Calculated properties

* Zr3Ti6CN2 (C2/m, no. 12): MS-PBEl V/N 15.5 Å^3/atom
* Rh2ZnIn (P4/mmm, no. 123): AM05 lowest zone-center optical phonon frequency (negative if imaginary) 126.1 cm-1
* β-TiIr (Pm-3m, no. 221): AM05 V/N 14.6 Å^3/atom; vs experimental value: TiIr (P4/mmm): volume 14.74 Å³/atom (diffraction)
* PdNi2Ga (P4/mmm, no. 123), +1.6% biaxial strain in the (110) plane: PET-OMat-S (machine-learned potential) (remark: without LO-TO splitting) maximum zone-center phonon frequency (no LO-TO splitting) 240 cm-1
* Sc4Ti2MgZnN2 (I4/mmm): DFT-PBEsol heat of formation -0.90 eV atom⁻¹
* HfTiSi2O8 (C222): DFT-r2SCAN longest center-to-vertex distance in the Hf coordination polyhedron 2.116 angstrom
* ZrVAl2 (P4/mmm, no. 123): DFT-HSE06 lowest zone-center optical phonon frequency (negative if imaginary) 112.3 cm-1
* KCuC2 (P4/mmm): rev-vdW-DF2 calculated band gap 1.69 eV
* Sn2ZrSe6 (R-3, no. 148), -3.6% biaxial strain in the (0001) plane, other dimensions held: HSE06+D3(BJ) calculated band gap 0.80 eV
* CaPb2WO6 (C2/m, no. 12): DFT-HSE06 heat of formation -1.95 eV atom⁻¹
* Ba2Mg2AlGa5 (C222, no. 21): MACE-MPA-0 (machine-learned potential) heat of formation -0.38 eV atom⁻¹
* LaCuSb (P-6m2): DFT-PBEsol (remark: without LO-TO splitting) maximum zone-center phonon frequency (no LO-TO splitting) 221 cm-1
* K2CaTa2O7 (I4/mmm): HSE03 calculated minimum direct band gap 3.771 eV
* TiV3 (P4/mmm, no. 123): DFT-PBEsol elastic constant C13 140.0 GPa, elastic constant C33 229.9 GPa, elastic constant C44 21.83 GPa, unscreened plasma energy averaged over polarisation directions 7.397 eV, ab-plane unscreened plasma frequency 7.332 eV, Drude plasma energy ħω_p along the c axis 7.527 eV
* HfTiVN3 (P3m1, no. 156): PBEsol+SOC near-Fermi-level density of states (DOS, window half-width ≈ 0.2 eV) 0.505 states/eV per atom
* InVSe2 (P-6m2), +0.75% shear strain between [0001] and [1-100]: DFT-PBEsol (remark: without LO-TO splitting) maximum zone-center phonon frequency (no LO-TO splitting) 384 cm-1